DFT results

Compound, Symmetry, Theory, Remark, Result, expt.
CoO2Pd delafossite, -, B3LYP, -, bulk modulus 210 GPa, "bulk modulus 224 GPa (3-layer polytype, powder, high-pressure XRD to 10 GPa)"
delta3-MoN, -, rVV10, -, volume 10.4 Å³/atom, volume 10.01 Å³/atom (diffraction)
cubic Laves phase Rh2Sm, -, DFT-LDA, 4f moments left out, net moment 0.00 μB/atom, saturation moment per atom 0.177 μB (cubic Laves)
monoclinic Ca2InNbO6, P2_1/c, r²SCANh, -, volume 12.4 Å³/atom, volume 12.52 Å³/atom (diffraction)